- tetragonal zirconium trialuminide: PBEsol volume per atom 17.1 A^3/atom [measured: volume 17.34 Å³/atom (diffraction)]
- InF3 [R-3c]: MACE-MPA-0 (machine-learned potential) volume per atom 16.3 A^3/atom [measured: volume 15.19 Å³/atom (diffraction)]
- hafnium tantalum nitride (HfTaN2) [P-6m2, no. 187]: PET-OMat-S (machine-learned potential) volume per atom 11.1 A^3/atom
- cobalt nickel silicide (Co2NiSi6) [P-3m1, no. 164]: PBEsol volume per atom 12.6 A^3/atom
- PdNiSi2 [Pmn21]: r2SCAN volume per atom 13.4 A^3/atom
- ZrTiSi4 [Amm2]: MACE-MPA-0 (machine-learned potential) volume per atom 15.5 A^3/atom
- thorium sulfide (ThS3) [P21/m, no. 11]: rVV10 volume per atom 26.0 A^3/atom
- hexagonal Li3Sb [P63/mmc]: AM05 volume per atom 19.6 A^3/atom [measured: volume 19.88 Å³/atom (diffraction)]
- TiInO3 [R3c]: MACE-MPA-0 (machine-learned potential) volume per atom 11.8 A^3/atom
- Ba2ZnWO6 [Fm-3m]: PET-OMAD-S+D3(BJ) (machine-learned potential) volume per atom 13.0 A^3/atom [measured: volume 13.37 Å³/atom (diffraction)]
- barium tin lead oxide (Ba4SnPbO8) [P2/m, no. 10]: MACE-MPA-0 (machine-learned potential) volume per atom 18.1 A^3/atom
- Zr4CN3 [Pm-3m]: MACE-MPA-0 (machine-learned potential) volume per atom 12.4 A^3/atom
- monoclinic CDP [P21/m, no. 11]: PBE volume per atom 15.5 A^3/atom [measured: volume 14.67 Å³/atom (diffraction)]
- Bi2SeTe2 [R-3m, no. 166]: PBE+D3(BJ) volume per atom 31.7 A^3/atom
- ordered WVS2.5Te1.5 [Cm, no. 8]: r²SCAN+D3(BJ) volume per atom 20.3 A^3/atom
- PtCuAl4 [I422]: EAM (force field) volume per atom 16.2 A^3/atom